Computed values

r2SCAN gives L12 Cu3Au in Pm-3m a lattice constant a of 3.734 Å. Experiment gives it a = 3.743 Å (L1_2, 293 K). r2SCAN+rVV10 predicts that perovskite SrTiO3 with 2 substitutional Sc_Ti and 1 V_O in 8 formula units (most favorable arrangement found, cell and ions relaxed, space group P1, referred to pseudo-cubic axes a ≤ b ≤ c) (remark: not checked against measurements) has a lattice constant a of 3.930 Å, a lattice constant b of 3.939 Å, a lattice constant c of 3.958 Å, a volume per formula unit of 61.28 Å³ and a mean bond angle at the anions that join octahedra of 168.8 degrees. PBEsol predicts that yttrium-doped Al0.67Sc0.33N, rocksalt phase, doping level 12.5% of cation sites (relaxed lattice parameters and positions (zero stress), one Al26Sc16Y6N48 SQS, no configurational averaging) (remark: not checked against measurements) has a lattice constant a of 4.340 Å. LDA gives germanium-doped zinc blende Al0.67Sc0.33N, 6.25% of cation sites, with vacancy compensation on 2.08% of cation sites (relaxed lattice parameters and positions (zero stress), one Al28Sc16Ge3N48 SQS, no configurational averaging) (remark: not checked against measurements) a lattice constant a of 4.507 Å. r2SCAN gives Li2Pt in P6/mmm (remark: the lattice has imaginary phonons at 295 K in one or more functionals) a lattice constant a of 4.169 Å and a lattice constant c of 2.6576 Å. In the lab, it shows a = 4.2, c = 2.655 Å (diffraction). LDA predicts that ZrO2 (polar orthorhombic, No. 29) doped with Ca and Mo on 3.12% and 3.12% of the cation sites respectively (relaxed lattice parameters and positions (zero stress), one Zr30CaMoO64 SQS, no configurational averaging) (remark: not checked against measurements) has a lattice constant a of 5.215 Å, a lattice constant b of 5.018 Å and a lattice constant c of 5.036 Å. r2SCAN+rVV10 predicts that wurtzite AlN with Gd on 41.7% of the cation sites (stress-free, one quasi-random Al28Gd20N48 cell) (remark: not checked against measurements) has a lattice constant a of 3.418 Å and a lattice constant c of 5.295 Å. r2SCAN gives wurtzite-structure GaN with 50% of its cation sites occupied by Sc ((0001) growth plane, +2% biaxial strain, disorder represented by a single quasi-random Ga24Sc24N48 supercell) (remark: not checked against measurements) a lattice constant a of 3.451 Å and a lattice constant c of 4.954 Å. LDA gives Al,Ge-codoped polar orthorhombic (Pca2_1) Hf0.5Zr0.5O2 with Al on 12.5% and Ge on 6.25% of the cation sites and compensating vacancies on 3.12% of the O sites (relaxed lattice parameters and positions (zero stress), one Hf13Zr13Al4Ge2O62 SQS, no configurational averaging) (remark: not checked against measurements; the polar phase is strongly distorted) a lattice constant a of 5.203 Å, a lattice constant b of 4.929 Å and a lattice constant c of 5.004 Å. r2SCAN gives w-Al0.75Sc0.25N with Be at 18.8% of the metal sites and charge-balancing vacancies at 6.25% of the N sites (relaxed lattice parameters and positions (zero stress), one Al27Sc12Be9N45 SQS, no configurational averaging) (remark: not checked against measurements) a lattice constant a of 3.245 Å and a lattice constant c of 4.822 Å. r2SCAN+rVV10 gives perovskite SrTiO3 with 6 Sn for Ti in 8 formula units (one quasi-random cell, stress-free, space group P21, pseudocubic axes a ≤ b ≤ c) (remark: not checked against measurements) a lattice constant a of 4.003 Å, a lattice constant b of 4.003 Å, a lattice constant c of 4.006 Å, a volume per formula unit of 64.20 Å³, a mean bond angle at the anions that join octahedra of 161.6 degrees and a largest deviation of a cell angle from 90° of 0.2 degrees. r2SCAN gives wurtzite Al0.67Sc0.33N with Mg on 2.08% of the cation sites and Hf on 2.08% of the cation sites (stress-free, one quasi-random Al30Sc16HfMgN48 cell) (remark: not checked against measurements) a lattice constant a of 3.282 Å and a lattice constant c of 5.014 Å. RPBE predicts that rock salt scandium monoarsenide in Fm-3m has a lattice constant a of 5.536 Å. Measurements on it find a = 5.487 Å (NaCl type). r2SCAN+rVV10 gives anatase TiO2 co-doped with 1 Y on Ti and 1 Cl on O sites per 16 formula units (stress-free Pm cell, most stable ordering found, in the frame of the ideal anatase cell with a ≤ b) (remark: not checked against measurements) a lattice constant a of 3.803 Å, a lattice constant b of 3.835 Å, a lattice constant c of 9.727 Å, a volume per formula unit of 35.46 Å³ and a largest deviation of a cell angle from 90° of 0.6 degrees. PBEsol predicts that wurtzite Al0.75Sc0.25N with Zn on 8.33% of the cation sites and Ti on 8.33% of the cation sites (stress-free, one quasi-random Al28Sc12Ti4Zn4N48 cell) (remark: not checked against measurements) has a lattice constant a of 3.261 Å and a lattice constant c of 4.985 Å. LDA gives HfO2 (polar orthorhombic, No. 29) doped with Y and Nb on 6.25% and 6.25% of the cation sites respectively ((001) growth plane, 0% biaxial strain, disorder represented by a single quasi-random Hf28Y2Nb2O64 supercell) (remark: not checked against measurements) a lattice constant a of 5.189 Å, a lattice constant b of 4.989 Å and a lattice constant c of 5.009 Å. LDA predicts that wurtzite-structure GaN containing 4.17 at.% zinc and 4.17 at.% tin relative to total cations (relaxed lattice parameters and positions (zero stress), one Ga44Zn2Sn2N48 SQS, no configurational averaging) (remark: not checked against measurements) has a lattice constant a of 3.168 Å and a lattice constant c of 5.164 Å. r2SCAN gives Ti2Cd in I4/mmm a lattice constant a of 2.841 Å and a lattice constant c of 13.507 Å. In the lab, Ti2Cd (I4/mmm) shows a = 2.865 Å (C11b). r2SCAN gives wurtzite-structure GaN with 41.7% of its cation sites occupied by Sc ((0001) growth plane, +1% biaxial strain, disorder represented by a single quasi-random Ga28Sc20N48 supercell) (remark: not checked against measurements) a lattice constant a of 3.371 Å and a lattice constant c of 5.137 Å. r2SCAN+rVV10 predicts that w-Al0.833Gd0.167N with a 180° domain wall on (11-20) (inversion domain boundary of armchair type, one random atomic arrangement on 240 sites, no configurational averaging) has a lattice constant a (of a single domain) of 3.229 Å and a lattice constant c (of a single domain) of 5.103 Å. r2SCAN+rVV10 gives wurtzite-structure AlN containing 25 at.% magnesium and 25 at.% hafnium relative to total cations (relaxed lattice parameters and positions (zero stress), one Al24Mg12Hf12N48 SQS, no configurational averaging) (remark: not checked against measurements) a lattice constant a of 3.319 Å and a lattice constant c of 4.993 Å. PBEsol predicts that zb-Al0.67Sc0.33N:In with In on 16.7% of cation sites (relaxed lattice parameters and positions (zero stress), one Al24Sc16In8N48 SQS, no configurational averaging) (remark: not checked against measurements) has a lattice constant a of 4.629 Å. LDA gives rs-Zn0.67Mg0.33O with 8.33% Y and 4.17% charge-compensating vacancies on the cation sites (relaxed lattice parameters and positions (zero stress), one Zn26Mg16Y4O48 SQS, no configurational averaging) (remark: not checked against measurements) a lattice constant a of 4.254 Å. r2SCAN+rVV10 gives wurtzite-structure GaN with 8.33% of its cation sites occupied by Sc ((0001) growth plane, -3% biaxial strain, disorder represented by a single quasi-random Ga44Sc4N48 supercell) (remark: not checked against measurements) a lattice constant a of 3.109 Å and a lattice constant c of 5.283 Å.